{"compound": "ScPd2Mg2", "space_group": "No. 164", "method": "revTPSS", "atomic volume [Å³ per atom]": 19.4}
{"compound": "Ga2AlBP4", "space_group": "No. 160", "system": "-0.75% biaxial strain in the (11-20) plane", "method": "AM05", "calculated lowest direct band-gap energy E_dir [eV]": 0.886}
{"compound": "RhNiP", "space_group": "F-43m", "method": "GGA-PBEsol", "bulk modulus K [GPa]": 230}
{"compound": "zinc diphosphide", "space_group": "No. 194", "observed": "ZnP2 (P41212): volume = 19.99 Å³/atom (diffraction)", "method": "GGA-PBEsol", "atomic volume [Å³ per atom]": 15.3}
{"compound": "MoSi2-type Ti2Pd", "method": "GGA-PBEsol", "density of states N(E) averaged over approximately E_F ± 0.2 eV [states/eV per atom]": 0.618, "mean carrier speed at the Fermi energy [10⁵ m/s]": 4.148}
{"compound": "RbSrCO3F", "space_group": "No. 187", "observed": "volume = 16.65 Å³/atom (293 K, diffraction)", "method": "r²SCAN", "atomic volume [Å³ per atom]": 16.7}
{"compound": "nickel niobate", "space_group": "No. 12", "observed": "NiNb2O6 (columbite, orthorhombic, Pbcn): highest zone-centre phonon = 882 cm⁻¹ (powder, 300 K, micro-Raman)", "method": "GGA-PBEsol", "remark": "without LO-TO splitting", "highest Γ-point phonon frequency [cm⁻¹]": 820}
{"compound": "Cu2PbSeTe2", "space_group": "Cmc21", "method": "DFT-LDA", "remark": "doubtful: it includes the strain energy of another functional's geometry", "formation enthalpy [eV atom⁻¹]": -0.07}